Simulation summary

LiVRuSi (P4/nmm) by Boltzmann equation in the hybrid HSE06 => proportion of lattice thermal conductivity due to interband phonon tunnelling at room temperature (Boltzmann transport, HSE06) 1.22 %, phonon ⟨Γ/ω⟩ at room temperature (HSE06, BTE) 0.67 %
Ti2TaNb4 (R-3m) by r2SCAN meta-GGA => ρ_calc 8.63 g/cm³, E_hull (compound itself excluded from the hull) 28 meV atom⁻¹, energy of cohesion 6.10 eV per atom, density of states at the Fermi level 1.34 per eV per atom
BaAl2Sb4(100) surface (C2/m) by r2SCAN+rVV10 => surface energy 0.35 J m-2
Ag3TaTe4 (P-43m) by r2SCAN+rVV10 => net magnetic moment μ 0.00 Bohr magnetons per atom
Y5Co2Bi (I4/mcm) by DFT (PBEsol) => shear modulus G 15 GPa, Young's modulus 43 GPa
MoO3-II (P21/m) by a symmetry test for polarity (on r2SCAN+U's structure) => theoretical polarization switching field 0 MV/cm
TbReCo(010) surface (Cmcm) by r2SCAN meta-GGA => vacuum work function 3.20 eV
SnAs2 (C2/m) by r2SCAN meta-GGA => volume 27.1 Å3/atom
SmCu3FeHfTi2O12 (P-1), temperature: 300 by Boltzmann equation in PET-OMat, on a structure that the potential relaxed and DFT didn't => fractional contribution of the wave-like channel to κ_ph at room temperature from the BTE using a machine-learning potential (MLP) 34.37 %, τ_4ph⁻¹/τ_tot⁻¹ for heat-carrying phonons at room temperature (machine-learned potential, Boltzmann equation) 13.4 %, phonon mean-free-path at a normalised accumulated thermal conductivity of 0.5 at room temperature (Peierls–Boltzmann equation, ML interatomic potential) 3.2 nm, κ_ph(300 K) along a from Boltzmann transport with a machine-learned force field 2.37 W/(m·K), lattice thermal conductivity κ_b at room temperature from BTE calculations with an ML potential 2.30 W/(m·K), MLIP-based BTE lattice thermal conductivity along c at room temperature 2.29 W/(m·K)
Sr12Nd4O15(100) surface (Im-3m) by r2SCAN meta-GGA => surface energy 0.57 J m-2
Cu3In (P63/mmc) by DFT-LDA => volume 13.1 Å3/atom
Li2NiGe3O8 (P4332) by Boltzmann equation in r2SCAN+U (remark: without scattering by spins) => ratio of maximum to minimum directional lattice thermal conductivity at room temperature from the Boltzmann transport equation with r2SCAN+U 1.00, lattice thermal conductivity along the least conductive direction at room temperature (BTE, r2SCAN+U) 14.94 W/(m·K), average lattice thermal conductivity at room temperature (r2SCAN+U) 14.94 W/(m·K)
orthorhombic PdSi by r2SCAN meta-GGA => net magnetic moment μ 0.00 Bohr magnetons per atom
HgAs4 (P212121), temperature: 600, bands: hse06, carriers: electrons, doping: 19 by perturbation theory (r2SCAN) => clamped-ion permittivity ε_∞ used for AMSET transport calculations 14.2
zinc-blende InP (F-43m), no spin by HSEsol => calculated E_g^dir 1.41 eV, ρ_calc 4.83 g/cm³; vs measured: InP (zinc blende, F-43m): band gap 1.34 eV (300 K); InP (zincblende, F-43m): density 4810 kg/m³ (298 K)
Pd6PH2 (P2221) by r2SCAN meta-GGA => shear modulus G 44 GPa, Young's modulus 121 GPa
K2Pt3HfS6 (R-3m) by optB86b-vdW => ρ_calc 6.37 g/cm³, E_hull (compound itself excluded from the hull) 41 meV atom⁻¹
YScB2N4 (R-3m) by r2SCAN meta-GGA => formation enthalpy -1.55 eV per atom
Y2Cu2O5 (Pmmn), temperature: 300 by Boltzmann equation in the hybrid HSE06 (remark: without scattering by spins) => mean phonon thermal conductivity at room temperature from Boltzmann transport with the HSE06 hybrid functional 5.85 W/(m·K), lowest directional lattice thermal conductivity at room temperature from the Boltzmann transport equation with HSE06 4.58 W/(m·K), highest-to-lowest directional ratio of lattice thermal conductivity κ_l at room temperature obtained by solving the BTE with HSE06 1.55
Sc2Se3 (R-3m) by HSE06 hybrid DFT => calculated electronic band gap 2.13 eV; vs measured: Sc2Se3 (Fddd): band gap 2.13 eV
1T-Ta2CS2 (P-3m1) by r2SCAN meta-GGA => plasma energy (minimum over polarisation directions) 1.08 eV, principal plasma energy ratio ħω_p,mid/ħω_p,max 1, α_sol (flat surface) 50 %, visible light transmittance of a film 10 nm thick 57 %, plasmonic FOM (−Re ε/Im ε) at 633 nm 0.00, power reflection coefficient at 633 nm 26 %
NO2F (C2/c) by r2SCAN+rVV10 => volume 12.7 Å3/atom
TiNiSb (P63mc) by r2SCAN+rVV10 => volume 16.8 Å3/atom; vs measured: TiNiSb (F-43m): volume 16.92 Å³/atom (diffraction)
Ca2PbZr3O9 (Pnma) by HSE06 hybrid DFT => calculated E_g^dir 4.61 eV